Simulation summary

When YTaO4 (P2/c) is measured, the volume is 12.21 Å³/atom (diffraction). Calculations on M'-type yttrium orthotantalate with MACE-MPA-0 (machine-learned potential) yield an average volume per atom of 12.7 Å3/atom. With r2SCAN+D4, we obtain for Bi$_{4}$Ag$_{4}$Se$_{7}$S (R3m, #160) an average volume per atom of 24.2 Å3/atom. Measurements on In2Ge2O7 (C2/m) find a volume of 12.73 Å³/atom (300 K, diffraction). Calculations on thortveitite-type indium digermanate with LDA yield an average volume per atom of 12.7 Å3/atom. With SevenNet-0+D3(BJ) (machine-learned potential), we obtain for GeSiO$_{4}$ (P2$_{1}$, #4) an average volume per atom of 15.2 Å3/atom. Calculations on Zn$_{2}$SeS (P$\bar{4}$m2, #115) with GGA-PBE yield an average volume per atom of 21.8 Å3/atom. Experimentally, BiOBr (P4/nmm) has a volume of 20.64 Å³/atom (diffraction). Calculations on bismuthyl bromide (Pnma, #62) with r²SCAN yield an average volume per atom of 22.4 Å3/atom. Measurements on PbSe (Fm-3m) find a volume of 28.45 Å³/atom (120 K, diffraction). Calculations on clausthalite (lead monoselenide) with AM05 yield an average volume per atom of 29.4 Å3/atom. With PET-MAD-S 1.6 (machine-learned potential), we obtain for SnHfGe$_{3}$SiN$_{8}$ (Pm, #6) an average volume per atom of 13.3 Å3/atom. When BaNb2O6 (P21/c) is measured, the volume is 13.86 Å³/atom (diffraction). Calculations on barium metaniobate (P$\bar{3}$1m, #162) with MACE-MPA-0 (machine-learned potential) yield an average volume per atom of 16.3 Å3/atom. With PET-OMat-S (machine-learned potential), we obtain for TiGeSi (F222) an average volume per atom of 15.2 Å3/atom. With r²SCAN, we obtain for SnGeSSe (R3m, #160) an average volume per atom of 24.6 Å3/atom. Calculations on Si$_{2}$GeO$_{6}$ (C222, #21) with r²SCAN yield an average volume per atom of 14.5 Å3/atom.